crystal; space group; case; lab value; theory; remark; result
Eu3Fe2Rh6B6; Fmmm; -; -; PBE+U; -; V/N 13 Å³ per atom
Sb4Bi3Cl3; C2/m; -; -; AM05; -; density of states within about 0.2 eV of the Fermi energy 0.436 states/eV per atom
Pb3HfNb2O9; Cmmm; -1% biaxial strain in the (100) plane; -; LDA; -; "density of states within about 0.4 eV of the Fermi energy 0.288 states/eV per atom; strain energy Es 2.134 meV per atom; average in-plane stress (tensile positive) -2.372 GPa"
ordered LiTa0.5Nb0.5O3; R-3; -; -; PET-MAD-S 1.6 (machine-learned potential); -; V/N 11 Å³ per atom
ordered In0.5Ga0.5S; R3m; +1% biaxial strain in the (0001) plane; -; PBE+D3(BJ); -; wavenumber of the lowest-lying optical phonon at the Brillouin zone centre (negative if imaginary) 56.14 1/cm
Sc2CrPdSi3; Pnma; -; -; GGA-PBE; -; V/N 16 Å³ per atom
AlGaSnO5; P2/m; -; -; SevenNet-l3i5 (machine-learned potential); -; wavenumber of the lowest-lying optical phonon at the Brillouin zone centre (negative if imaginary) 66.30 1/cm
SrPbAsI; Pmm2; -; -; PBE+D3(BJ); -; ΔHf -0.7 eV per atom
ordered Hf0.75Zr0.25Se2; P-1; -; -; HSE06@PBE; -; computed E_gap 1.2 eV
NbAg; Pmma; -; -; PBE+rVV10L; -; computed E_gap 0.0 eV
SrMnO3; C2221; -; SrMnO3 (P63/mmc): volume = 11.64 Å³/atom (diffraction); SevenNet-l3i5+D3(BJ) (machine-learned potential); not the ground state; V/N 12 Å³ per atom
Cs6ZnSnSe6; Cm; on the lattice of Cs6ZnSnS6; -; GGA-PBE; -; CBM effective mass 0.45 mₑ
tetragonal perovskite PTO; -; -; volume = 12.63 Å³/atom (diffraction); PET-OMat-S (machine-learned potential); -; V/N 14 Å³ per atom
HfPtGe2; Pmn21; +2% biaxial strain in the (001) plane; -; PET-OMAD-S (machine-learned potential); -; V/N 18 Å³ per atom
1T-hafnium diselenide; -; -4.5% biaxial strain in the (0001) plane; -; optB86b-vdW; -; V/N 23 Å³ per atom
BaTiO3; Amm2; +1.5% uniaxial strain along [010]; BaTiO3 (perovskite): band gap = 3.2 eV (approximate, undoped); GGA-PBE; -; computed E_gap 2.4 eV